Q: What does GGA-PBE give for CeSF (P4/nmm)?
A: The mean atomic volume is 18.5 Å^3/atom.
Experiment gives it a volume of 18.58 Å³/atom (diffraction).

Task: estimate the r²SCAN+D4 result for C8N4S8 (P-1).
Answer: mean atomic volume 16.4 Å^3/atom